Simulation summary

Task: estimate the r2SCAN meta-GGA result for In3AlN3As (space group P3m1).
Answer: volume 17.1 Å3/atom

Q: What does r2SCAN meta-GGA give for ScCu$_2$GaO$_4$ (space group P-3m1)?
A: The shear modulus (VRH average) is 54.14 GPa, the polycrystalline Young's modulus (Hill) is 145.8 GPa, the elastic stiffness constant C$_{11}$ is 227.2 GPa, the elastic stiffness constant C$_{12}$ is 84.93 GPa and the elastic stiffness constant C$_{13}$ is 107.4 GPa.

Q: What does DFT (PBEsol) give for ordered Hf$_{0.5}$Zr$_{0.5}$O$_2$ (space group Cmmm) (-3% biaxial strain in the (001) plane)?
A: The a-axis lattice constant is 6.623 Å, the cell parameter along the b axis is 6.637 Å, the unit cell dimension c is 3.290 Å, the theoretical density is 7.665 g cm⁻³, the average nearest-neighbor distance is 2.036 Å and the shortest O–X distance (X in the first shell) is 2.025 Å.

Q: What does DFT (PBEsol) give for KYAg$_{10}$ (space group P6/mmm)?
A: The volume is 20.2 Å3/atom.

Task: estimate the DFT (PBE) result for ordered Hf$_{0.75}$Ti$_{0.25}$O$_2$ (space group C222) (+1% biaxial strain in the (001) plane).
Answer: volume 13.6 Å3/atom

In the lab, unstrained ZrO2 (monoclinic, P21/c) shows a smallest direct gap of 5.3 eV (electron energy loss spectroscopy).
Task: estimate the DFT (PBEsol) result for anatase-type ZrO$_2$ (-0.75% uniaxial strain along [001]).
Answer: calculated lowest direct bandgap 4.073 eV

Q: What does DFT (PBEsol) give for BaB$_6$ (space group Pm-3m) (+3% biaxial strain in the (111) plane)?
A: The strain energy per atom is 19.25 meV/atom and the ⟨σ$_∥$⟩ (tension positive) is 9.089 GPa.

Task: estimate the DFT (PBEsol) result for MgAl$_2$TiO$_6$ (space group R-3).
Answer: static dielectric constant κ 29.0

Q: What does DFT (PBEsol) give for ordered Ge$_{1.5}$Si$_{1.5}$N$_4$ (space group C2) (on the lattice of Zr3Si3N8)?
A: The electron band mass is 0.24 m_0.

Task: estimate the rVV10 result for Ge3Si (space group P3m1).
Answer: formation energy per atom 0.04 eV per atom

Task: estimate the r2SCAN meta-GGA result for Ta3VO10 (space group Pm) (at 5 GPa).
Answer: calculated E$_{gap}$ 1.82 eV

Q: What does PET-OMat-S (machine-learned potential) give for ordered Sn$_{0.5}$Si$_{0.5}$C (space group P6$_3$mc)?
A: The volume is 13.4 Å3/atom.